{"compound": "gallium phosphide", "system": "film, in (112̄0) orientation,, about 8 Å thick", "method": "PBEsol", "ionization energy [eV]": 5.59}
{"compound": "Ge₂SiN₄", "space_group": "#9", "method": "PBEsol", "a-axis length [Å]": 6.755, "b-axis length [Å]": 9.487, "c [Å]": 5.810}
{"compound": "Mo₃SiC₄", "space_group": "#215", "method": "PET-OMat-S (machine-learned potential)", "mean atomic volume [Å^3/atom]": 12.3}
{"compound": "ScTaB₄", "space_group": "#47", "method": "PBEsol", "formation energy per atom [eV per atom]": -0.95}
{"compound": "B1 yttrium nitride(110) surface", "system": "6.9 Å film", "method": "HSE06", "theoretical min. direct gap [eV]": 1.712, "observed": "bulk YN (Fm-3m): smallest direct gap = 1.45 eV (powder, optical absorption edge)"}
{"compound": "Sc2AlN3", "space_group": "Immm", "method": "LDA", "theoretical E_gap [eV]": 0.35}
{"compound": "β-GaAlO3", "space_group": "C2/m", "system": "(100) surface, 6.0 Å film", "method": "PBE", "CBM depth below vacuum [eV]": 4.09}
{"compound": "tetragonal zirconia(100) surface", "system": "10.9 Å film", "method": "PBE", "ionization energy [eV]": 5.93}
{"compound": "antifluorite lithium selenide(111) surface", "system": "13.7 Å film", "method": "r2SCAN", "CBM depth below vacuum [eV]": 1.03}
{"compound": "ZrMoSe₂Te₂", "space_group": "#156", "system": "Sb substituting for Se (SbSe) (next to 3 Zr), 25% Sb", "method": "PBE", "DOS near E_F (about ±0.4 eV) [states/eV per atom]": 0.469}
{"compound": "TiNb₂N₃(010) surface", "space_group": "#63", "system": "7.6 Å film", "method": "r2SCAN", "γ_surf [J/m2]": 2.22}
{"compound": "hexagonal germanium dioxide(0001) surface", "system": "9.6 Å film", "method": "r2SCAN", "ionization energy [eV]": 8.71}
{"compound": "PtCuAl₄", "space_group": "#166", "system": "Sn substituting for Al (SnAl) (10-fold site), 1 in 16", "method": "PBE", "DOS near E_F (about ±0.4 eV) [states/eV per atom]": 0.335}
{"compound": "WCrO₆", "space_group": "#85", "system": "freestanding sheet, 2 layers", "method": "HSE06", "remark": "doubtful", "theoretical E_gap [eV]": 0.79}
{"compound": "VSnS₄", "space_group": "#10", "system": "freestanding sheet, 1 layer", "method": "PBE+D3(BJ)", "a-axis length [Å]": 3.427, "b-axis length [Å]": 6.226}
{"compound": "NbW₄(0001) surface", "space_group": "#166", "system": "4.6 Å film", "method": "PBE", "workfunction [eV]": 3.92}
{"compound": "corundum-type In2O3", "space_group": "R-3c", "system": "(0001) surface, 4.8 Å film", "method": "PBEsol", "CBM depth below vacuum [eV]": 4.41, "observed": "In2O3 (Ia-3): electron affinity = 4.5 eV"}
{"compound": "NiAs-type SnCu", "space_group": "P63/mmc", "system": "(10-10) surface, 14.3 Å film", "method": "r2SCAN", "γ_surf [J/m2]": 0.86}
{"compound": "TiTaNbC₃", "space_group": "#107", "method": "MACE-MPA-0 (machine-learned potential)", "remark": "without LO-TO splitting", "highest-frequency Γ mode without LO–TO splitting [1/cm]": 658}
{"compound": "Al2Ti", "space_group": "Fm-3m", "system": "(111) surface, 17.8 Å film", "method": "SCAN", "workfunction [eV]": 4.55}
{"compound": "Ga2AlSb3", "space_group": "Imm2", "system": "(010) surface, 13.0 Å film", "method": "PBE+D3", "CBM depth below vacuum [eV]": 4.04}
{"compound": "TiMoS2Se2", "space_group": "P-6m2", "system": "In substituting for Ti, 1 in 4", "method": "LDA", "remark": "doubtful: it includes the strain energy of another functional's geometry", "energy of substitution [eV]": 4.02}
{"compound": "Ga₅P₂As₃", "space_group": "#8", "system": "Si substituting for As (SiAs) (site 2 of 3), 1 in 9", "method": "PBE", "remark": "doubtful", "energy of substitution [eV]": 1.27}
{"compound": "Cd3S2Se", "space_group": "Cm", "system": "neutral Cd vacancy (site 5 of 6), 36-atom cell, from the pure elements", "method": "r2SCAN", "remark": "doubtful: it includes the strain energy of another functional's geometry", "defect formation enthalpy ΔH_f [eV]": 4.15}